Simulation summary

compound  space group  system  method  remark  result  expt.
rocksalt lead(II) selenide  Fm-3m  -  HSE06  -  calculated minimum direct band gap 0.715 eV  smallest direct gap 0.29 eV (rocksalt, 300 K, direct)
HfZrCSi  P4/mmm  -  r2SCAN  -  lowest optical-branch frequency at the BZ center (negative for an imaginary mode) 13.14 cm⁻¹  -
cristobalite-type boron arsenate  I-4  (001)-plane biaxial strain: +0.5%  PBE+D3(BJ)  -  ΔE vs. the undeformed cell 0.040 meV per atom; ⟨σ_∥⟩ (tension positive) 0.320 GPa  -
diamond cubic silicon  Fd-3m  -  GW (G0W0@LDA)  -  calculated minimum direct band gap 3.183 eV  smallest direct gap 3.4 eV (diamond, approximate)
antiperovskite Ca3NSb  -  under uniaxial strain of +0.8% in the [001] direction  PBEsol  -  calculated E_gap 0.31 eV  -
NaNCO  R3m  under an applied pressure of 4 GPa  PBEsol  without LO-TO splitting  highest phonon wavenumber at q = 0 (without LO–TO splitting) 2314 cm⁻¹  -
MgO  Fm-3m  +1% biaxial strain in the (110) plane  PBEsol  -  calculated density 3.532 g cm⁻³; average distance from each atom to its closest neighbor 2.111 angstrom; shortest Mg nearest-neighbour distance 2.111 angstrom; first-shell Mg bond distance (max.) 2.126 angstrom; (110) out-of-plane strain -0.396 %  unstrained MgO (periclase, Fm-3m): density 3.56 g/cm³ (synthetic)
lanthanum cadmium germanide (LaCdGe)  P63mc  -  PBEsol  -  B_0 68 GPa  -
L10 titanium aluminide  -  under an applied pressure of 8 GPa  PBEsol  -  length of lattice vector a 2.740 angstrom; c-axis lattice parameter 3.959 angstrom; calculated density 4.181 g cm⁻³; average distance from each atom to its closest neighbor 2.740 angstrom; shortest Al nearest-neighbour distance 2.740 angstrom; first-shell Al bond distance (max.) 2.770 angstrom  TiAl (tetragonal P4/mmm): a = 2.831, c = 4.067 Å (phase in multiphase Ta-doped Ti-Al alloy, XRD Rietveld refinement); TiAl (γ, P4/mmm) at ambient pressure: density 3.7 g/cm³
rock-salt SrS  Fm-3m  -  PBE  -  electron effective mass m* 0.41 m0  -
Co-Pt-Ni-Al compound CoPtNiAl3  P4mm  -  PBEsol  -  basal-plane ρλ 11.88 10⁻¹⁶ Ω m²; (ρλ)_c 12.64 10⁻¹⁶ Ω m²; VRH Poisson's ratio 0.326; longitudinal sound speed in the polycrystalline material 5.758 km s⁻¹; speed of sound (shear waves, polycrystal) 2.928 km s⁻¹; θ_D from the mean sound velocity 421.8 K  -
hafnium disulphide  P21/c  -  PBEsol  -  θ_D from the mean sound velocity 311.7 K  -
Ga-Cu compound GaCu  P3m1  -  PET-OMAD-S (machine-learned potential)  -  atomic volume 13.9 Å³ per atom  -
Ta2NbCN2  P3m1  -  SevenNet-0 (machine-learned potential)  -  atomic volume 11.3 Å³ per atom  -
WC-type NbN  P-6m2  +2% uniaxial strain along [11-20]  r2SCAN  -  calculated E_gap 0.00 eV  unstrained NbN (Fm-3m): band gap 0 eV (a metal, no gap)
Hf2TiC2N  P-3m1  -  PBEsol  -  C33 513.5 GPa; C44 208.2 GPa; orientationally averaged unscreened plasma frequency 5.157 eV; intraband plasma frequency ω_p (E ∥ ab) 5.670 eV; ħω_p,c 3.938 eV; orientation-averaged ρλ product 14.96 10⁻¹⁶ Ω m²  -
NbMoCN  P3m1  -  PBEsol  -  atomic volume 10.5 Å³ per atom  -
hafnium zirconium niobium nitride (HfZr2NbN4)  P-6m2  -  PBE  -  atomic volume 11.7 Å³ per atom  -
titanium  P6/mmm  under an applied pressure of 12 GPa  PBEsol  -  lowest optical-branch frequency at the BZ center (negative for an imaginary mode) 143.5 cm⁻¹; ρ_ab (phonon-limited, 300 K) 39.86 uOhm cm; dimensionless electron–phonon coupling λ_el-ph 0.525; mean free path of electrons at 300 K 3.245 nm  Ti (hcp, P63/mmc) at ambient pressure: electron–phonon coupling constant 0.38; Ti (α, hexagonal close-packed, P63/mmc) at ambient pressure: resistivity 45.35 μΩ cm (single crystal, in the basal plane, 298 K)
fcc platinum  -  (001)-plane biaxial strain: +1.2%  PBEsol  -  calculated density 21.39 g cm⁻³; average distance from each atom to its closest neighbor 2.764 angstrom; shortest Pt nearest-neighbour distance 2.764 angstrom; first-shell Pt bond distance (max.) 2.804 angstrom; (001) out-of-plane strain -1.661 %  unstrained Pt (cubic, Fm-3m): density 21450 kg/m³ (293 K)
calcium iridium silicide (CaIrSi3)  I4mm  -  PET-OMAD-S (machine-learned potential)  -  isotropic shear modulus μ (Hill approximation) 35.86 GPa; Young's modulus E in the Hill approximation 96.93 GPa; C11 128.1 GPa; C12 89.93 GPa; C13 92.82 GPa; C33 190.8 GPa  -
cubic gallium(III) phosphide  -  (001)-plane biaxial strain: -1.2%  PBEsol  -  calculated minimum direct band gap 1.863 eV  unstrained GaP (zincblende, F-43m): smallest direct gap 2.78 eV (300 K, at zone centre)
body-centered cubic lithium metal  -  initialized in the I-43d phase  PBEsol  -  calculated E_gap 0.00 eV  band gap 0 eV (bcc, a metal, no gap)
Ni2ZrSi2  I4/mmm  -  LDA  -  atomic volume 13.1 Å³ per atom  volume 13.61 Å³/atom (diffraction)